Calculated properties

formula & symmetry & method & result & measured \\
\hline
Ti2Cu3Ag & P-6m2 & r²SCAN & mass per unit volume 7.805 g/cm3; mean NN distance 2.491 angstrom; a 4.338 angstrom; c lattice constant 5.148 angstrom; average distance from Cu to its 11 nearest neighbors 2.682 angstrom; average distance from Ag to its 11 nearest neighbors 2.700 angstrom & - \\
ordered MgSe$_{0.5}$Te$_{0.5}$ & R$\bar{3}$m, no. 166 & r²SCAN & mass per unit volume 4.551 g/cm3; mean NN distance 2.825 angstrom; a 4.037 angstrom; c lattice constant 19.80 angstrom; minimum distance from Mg to any other atom 2.793 angstrom & - \\
Ti$_2$WAl$_9$ & Fmmm, no. 69 & r²SCAN & mass per unit volume 4.733 g/cm3; mean NN distance 2.684 angstrom; a 5.382 angstrom; lattice parameter b 8.442 angstrom; c lattice constant 16.14 angstrom; average W-site bond length (12 nearest neighbors) 2.791 angstrom & - \\
HgIn$_4$As$_4$O & R3m, no. 160 & r²SCAN & mass per unit volume 6.127 g/cm3; mean NN distance 2.496 angstrom; a 4.259 angstrom; c lattice constant 50.49 angstrom; average O-site bond length (4 nearest neighbors) 2.430 angstrom & - \\
BaMgZnSe3 & Cmcm & r²SCAN & mass per unit volume 5.083 g/cm3; mean NN distance 2.640 angstrom; a 4.136 angstrom; lattice parameter b 14.07 angstrom; c lattice constant 10.42 angstrom; average distance from Mg to its 6 nearest neighbors 2.797 angstrom & - \\
SrMgGe & Pnma & r²SCAN & mass per unit volume 3.967 g/cm3; mean NN distance 2.953 angstrom; a 7.840 angstrom; lattice parameter b 4.613 angstrom; c lattice constant 8.543 angstrom; average distance from Ge to its 9 nearest neighbors 3.114 angstrom & a = 7.8, b = 4.56, c = 8.55 Å (on the paper's own axes) \\
Mg$_3$Al$_3$Sb$_3$SO$_2$ & Cm, no. 8 & r²SCAN & mass per unit volume 3.620 g/cm3; mean NN distance 2.175 angstrom; a 7.006 angstrom; lattice parameter b 12.14 angstrom; c lattice constant 6.692 angstrom; β (conventional cell) 109.9 ° & - \\
In$_6$P$_4$SbAs & Cm, no. 8 & r²SCAN & mass per unit volume 5.050 g/cm3; mean NN distance 2.585 angstrom; a 22.21 angstrom; lattice parameter b 4.276 angstrom; c lattice constant 7.410 angstrom; β (conventional cell) 109.4 ° & - \\
KYLuF7 & Amm2 & r²SCAN & mass per unit volume 4.391 g/cm3; mean NN distance 2.257 angstrom; a 4.287 angstrom; lattice parameter b 6.936 angstrom; c lattice constant 11.09 angstrom; average distance from Y to its 7 nearest neighbors 2.213 angstrom & - \\
Ca$_2$Ga$_4$Se$_5$S$_3$ & P1, no. 1 & r²SCAN & mass per unit volume 4.154 g/cm3; mean NN distance 2.441 angstrom; a 6.060 angstrom; lattice parameter b 6.086 angstrom; c lattice constant 10.52 angstrom; average distance from S to its 2 nearest neighbors 2.302 angstrom & - \\
AgIn$_2$ & Fm$\bar{3}$m, no. 225 & r²SCAN & mass per unit volume 7.745 g/cm3; mean NN distance 2.864 angstrom; a 6.615 angstrom; average Ag-site bond length (8 nearest neighbors) 2.864 angstrom & - \\
In$_2$AlGa$_3$As$_4$P$_2$ & Cm, no. 8 & HSE & mass per unit volume 4.801 g/cm3; mean NN distance 2.468 angstrom; a 21.21 angstrom; lattice parameter b 4.066 angstrom; c lattice constant 7.034 angstrom; β (conventional cell) 109.3 ° & - \\